| Crystal | Space group | Functional | Theoretical least direct gap [eV] | expt. |
|---|---|---|---|---|
| Bi2MnTe4 | R-3m | HSE06 hybrid DFT | 1.19 | band gap 0.17 eV (single crystal, 30 K, infrared interband onset) |